DFT-r2SCAN gives orthorhombic Hg2ZnAu6Pt3 [Cmm2, No. 35] (+2% biaxial strain parallel to (100), zero out-of-plane strain) (remark: without LO-TO splitting) a maximum zone-center phonon frequency (no LO-TO splitting) of 174 cm-1. DFT-HSE06 predicts that ilmenite-type NiMnO3 (under biaxial strain of -1% in the (0001) plane) (remark: without LO-TO splitting) has a maximum zone-center phonon frequency (no LO-TO splitting) of 709 cm-1. DFT-PBEsol gives delafossite CuAlO2 [R-3m] (+1.6% uniaxial strain along [11-20]) (remark: without LO-TO splitting) a maximum zone-center phonon frequency (no LO-TO splitting) of 749 cm-1. In the lab, unstrained CuAlO2 (delafossite, R-3m) shows a highest zone-centre phonon of 767 cm⁻¹ (powder, Raman spectroscopy). PET-MAD-S 1.6+D3(BJ) (machine-learned potential) predicts that tetragonal ordered AuBr0.5I0.5 [P-421m, No. 113] (under uniaxial strain of -0.5% in the [110] direction) (remark: without LO-TO splitting) has a maximum zone-center phonon frequency (no LO-TO splitting) of 229 cm-1. DFT-r2SCAN gives orthorhombic ordered Hf0.5Zr0.5PtGa2 [Amm2, No. 38] (at p = 4 GPa) (remark: without LO-TO splitting) a maximum zone-center phonon frequency (no LO-TO splitting) of 260 cm-1. DFT-PBEsol predicts that tetragonal Cr7Ta [I4/mmm, No. 139] (remark: without LO-TO splitting) has a maximum zone-center phonon frequency (no LO-TO splitting) of 332 cm-1. MACE-MPA-0 (machine-learned potential) predicts that Cd2HgSe3 [Cc] (+1.5% biaxial strain in the (001) plane) (remark: without LO-TO splitting) has a maximum zone-center phonon frequency (no LO-TO splitting) of 160 cm-1. DFT-HSE06 predicts that monoclinic Sn2Cu2Eu [C2/m, No. 12] (keeping the CaCu2Sn2 lattice) (remark: without LO-TO splitting) has a maximum zone-center phonon frequency (no LO-TO splitting) of 213 cm-1.